Calculated properties

Calculations on wurtzite GaSb (-2% (10-10) biaxial strain) with PET-OMat-S (machine-learned potential) yield a lowest q = 0 optical phonon frequency ν$_{opt}$ (minus sign if imaginary) of 35.69 cm⁻¹.
With DFT (PBE), we obtain for ordered Sn$_{0.125}$Si$_{0.875}$C in R3m, No. 160 (-1% [0001] uniaxial strain) a lattice parameter a of 3.162 angstrom, a unit cell dimension c of 61.54 angstrom, a ρ$_{calc}$ of 3.846 g/cm3, an average nearest-neighbor distance ⟨d$_{NN}$⟩ of 1.890 angstrom, a d$_{min}$(Si–first shell) of 1.836 angstrom and a maximum distance from Si to its first-shell neighbors of 1.925 angstrom.
Calculations on ordered WS$_{1.25}$Se$_{0.75}$ in Cm, No. 8 (Cm ordering, 40% unlike pairs) with DFT-LDA (remark: doubtful: it includes the strain energy of another functional's geometry) yield an E − E(Cm order, 50% unlike pairs) of 2.579 meV atom⁻¹.
Calculations on HfNb$_{2}$CN$_{2}$ in P3m1, No. 156 with optB88-vdW yield a density of states within about 0.2 eV of the Fermi energy of 0.419 states/eV per atom.
With DFT (PBE), we obtain for C16 Zr2Ni in I4/mcm (-3% uniaxial strain along [100]) a unit cell dimension c of 5.274 angstrom, a ρ$_{calc}$ of 7.259 g/cm3, an average nearest-neighbor distance ⟨d$_{NN}$⟩ of 2.694 angstrom, a d$_{min}$(Zr–first shell) of 2.723 angstrom, a maximum distance from Zr to its first-shell neighbors of 3.490 angstrom and an average transverse strain of 1.365 %. Measurements on unstrained Zr2Ni (I4/mcm) find a density of 7.234 g/cm³ (single crystal, 293 K). Measurements on unstrained Zr2Ni (I4/mcm) find a = 6.477, c = 5.241 Å (diffraction).
With DFT (PBE), we obtain for rock-salt CsF in Fm-3m, No. 225 a mean atomic volume of 29 Å³/atom. Experiment gives it a volume of 27.11 Å³/atom (diffraction).
With SevenNet-0+D3(BJ) (machine-learned potential), we obtain for ordered AlAs$_{0.5}$P$_{0.5}$ in P-4m2, No. 115 a mean atomic volume of 21 Å³/atom.
With MACE-MPA-0 (machine-learned potential), we obtain for Sn2C3Si3 in P3m1 (remark: without LO-TO splitting) a top zone-centre optical mode of 841 cm⁻¹.
Calculations on V$_{13}$Co$_{3}$ in P4/mmm, No. 123 with MACE-MPA-0 (machine-learned potential) yield a lowest q = 0 optical phonon frequency ν$_{opt}$ (minus sign if imaginary) of 122.3 cm⁻¹.
Calculations on HfFe$_{2}$ in Fd-3m, No. 227 with DFT (PBEsol) yield a magnetic moment of 1.0 μB per atom. Experiment gives it a saturation moment per atom of 1.12 μB (4.2 K, saturation magnetization).
With HSE06 hybrid DFT, we obtain for a free-standing 2D crystal of HfSe$_{2}$ an ionization potential of 6.0 eV.
With PET-OMat-S (machine-learned potential), we obtain for Mg$_{5}$HgS$_{6}$ in P3m1, No. 156 a VRH shear modulus G of 18.58 GPa, a VRH-averaged elastic modulus E of 49.96 GPa, a single-crystal elastic constant C11 of 79.95 GPa, a single-crystal elastic constant C12 of 45.48 GPa, a single-crystal elastic constant C13 of 37.61 GPa and a single-crystal elastic constant C33 of 81.36 GPa.